Calculated properties

Calculations on Cs2SnCdBr3Cl3 [Pmmm] with MACE-MPA-0 (machine-learned potential) yield a volume per atom of 35.6 A^3/atom. With DFT-PBEsol, we obtain for Hf2ZrWSi4 [Pmm2] a volume per atom of 16.7 A^3/atom. Experimentally, unstrained TiN (Fm-3m) has a volume of 9.49 Å³/atom (diffraction). With MACE-MPA-0 (machine-learned potential), we obtain for delta-TiN (+1.5% (110) biaxial strain) a volume per atom of 9.7 A^3/atom. Calculations on ZrNb₂N₃ [#71] (-2.4% (100) biaxial strain) with BLYP yield a volume per atom of 11.5 A^3/atom. With DFT-PBEsol, we obtain for Lu₂Sc₂Ge₃ [#187] (under an applied pressure of 6 GPa) a volume per atom of 23.1 A^3/atom. Calculations on zinc-blende BeSe with PET-OMAD-S (machine-learned potential) yield a volume per atom of 16.9 A^3/atom. Calculations on Li₄Ni₃WO₈ [#166] with PBE+U yield a volume per atom of 9.4 A^3/atom. With MACE-MPA-0 (machine-learned potential), we obtain for Ni₃In₂Bi₂ [#12] (+1.2% (010) biaxial strain) a volume per atom of 20.1 A^3/atom. Calculations on ScVZn₂ [#123] (FM spin arrangement) with SCAN (remark: doubtful) yield a volume per atom of 16.2 A^3/atom. In experiments on unstrained BN (F-43m), the volume is 5.91 Å³/atom (diffraction). Calculations on w-BN [P63mc] (-2% uniaxial strain along [11-20]) with PBE+D3 yield a volume per atom of 5.8 A^3/atom. As measured, WN (P-6m2) has a volume of 10.23 Å³/atom (diffraction). With SevenNet-0 (machine-learned potential), we obtain for rock-salt WN a volume per atom of 10.4 A^3/atom. With DFT-r2SCAN, we obtain for HgZnS₂ [#156] a volume per atom of 22.6 A^3/atom. Experimentally, SiSe2 (Ibam) has a volume of 28.28 Å³/atom (diffraction). Calculations on SiSe₂ [#72] with r²SCAN+D3(BJ) yield a volume per atom of 28.0 A^3/atom. With DFT-PBEsol, we obtain for Ni6Si2Ge [P-6] (at 20 GPa) a volume per atom of 10.1 A^3/atom. Calculations on Mg₃ZnO₄ [#123] with DFT-PBE yield a volume per atom of 9.8 A^3/atom. Calculations on WSSe [P3m1] with PBE+D3(BJ) yield a volume per atom of 18.6 A^3/atom.